DFT (LDA) gives Zn2HfO4 (space group Cmmm, no. 65) (remark: doubtful: it includes the strain energy of another functional's geometry) a formation energy of -2.59 eV/atom.
DFT (r2SCAN) predicts that Ti3TaIn2 (space group P4/mmm, no. 123) has a lattice constant a of 3.314 Å, a lattice constant c of 10.12 Å, a density of 8.280 g/cm³ and a mean distance to the nearest neighbour of 2.861 Å.
Experimentally, SiC (P63mc) has a Debye temperature of 1297 K (4H). DFT (r2SCAN) predicts that 4H-carborundum (space group P6_3mc, no. 186) has an elastic Debye temperature of 1194 K.
DFT (r2SCAN) gives CsSr2SbO (space group P4/mmm) a calculated smallest direct gap of 0.222 eV.
optB88-vdW+U+SOC predicts that CaMnF6 (space group R-3, no. 148) has a calculated band gap of 3.59 eV.
hybrid DFT (HSE06) gives Li2RaSiS4 (space group I-42m, no. 121) a calculated smallest direct gap of 3.850 eV.
PET-MAD-S 1.6 (machine-learned potential) predicts that InAlPSb (space group P222_1, no. 17) has a shear modulus (Hill average) of 28.41 GPa, a Young's modulus (Hill average) of 73.22 GPa, a Poisson's ratio (Hill average) of 0.288, a Vickers hardness (empirical estimate) of 4.290 GPa, a longitudinal speed of sound in a polycrystal of 4.615 km/s and a transverse speed of sound in a polycrystal of 2.516 km/s.
DFT-PBEsol gives ordered ZnTe0.25S0.75 (space group P6_3mc, no. 186) a static dielectric constant of 9.8.
DFT (r2SCAN) gives CuTa2Sb3 (space group P-4m2) a density of 11.12 g/cm³, a mean distance to the nearest neighbour of 2.791 Å, a lattice constant a of 3.758 Å, a lattice constant c of 8.361 Å and a mean distance from the Ta site to its 9 nearest neighbours of 2.875 Å.
DFT-PBEsol gives Ti2Ru3RhAl2 (space group I-4m2) a formation energy of -0.85 eV/atom.
hybrid DFT (HSE06) gives TlAsSe2 (space group R3m, no. 160) (in the TlAsTe2 lattice) (remark: without LO-TO splitting) a highest zone-center phonon frequency of 188 cm-1.
MS-B86bl predicts that Mg3STe2 (space group P-3m1, no. 164) has a hole mass (harmonic mean over directions) of 0.361 m_e.
DFT-PBEsol gives Fe2Co (space group Fd-3m, no. 227) (remark: without LO-TO splitting) a highest zone-center phonon frequency of 481 cm-1.
r²SCAN0 predicts that AlBAs2 (space group P-4m2) has a calculated band gap of 2.08 eV.
hybrid DFT (HSE06) predicts that NbCd3 (space group Pm-3m, no. 221) has a density of states within about 0.2 eV of the Fermi level of 0.357 states/eV per atom and a mean Fermi velocity of 5.766 10⁵ m/s.
DFT-PBEsol predicts that Cd2BeS2Te (space group I-4m2, no. 119) (remark: doubtful) has a static dielectric constant of 11.8.
In experiments on unstrained TiSi2 (Fddd), the volume is 14.14 Å³/atom (diffraction). hybrid DFT (HSE06) gives C54-titanium disilicide (biaxially strained by -1.2% in the (001) plane) a volume of 13.6 Å³/atom.
DFT-PBEsol gives SrBaNBr (space group R-3m, no. 166) a shear modulus (Hill average) of 24.02 GPa, a Young's modulus (Hill average) of 61.45 GPa, an elastic constant C11 of 78.03 GPa, an elastic constant C12 of 29.70 GPa and an elastic constant C13 of 28.67 GPa.
DD-r²SCANH gives Sr2AlNbO6 (space group Fm-3m) a calculated band gap of 5.48 eV.
MS-B86bl gives AgTeF6 (space group Fm-3m) (+1.6% biaxial strain in the (111) plane) a volume of 21.0 Å³/atom.
DFT-PBEsol gives Sc3TiBi2P2 (space group P3m1) (remark: without LO-TO splitting) a highest zone-center phonon frequency of 378 cm-1.
DFT-PBEsol gives BaSi2 (space group P6/mmm) (-0.5% uniaxial strain along [11-20]) a lowest optical phonon at the zone centre (negative if imaginary) of -81.96 cm⁻¹.
PET-MAD-S 1.6 (machine-learned potential) gives Ga3AlPBi2As (space group Pmm2) a bulk modulus of 54 GPa.
DFT-PBEsol predicts that TaSn (space group P2_13, no. 198) has a volume of 19.5 Å³/atom.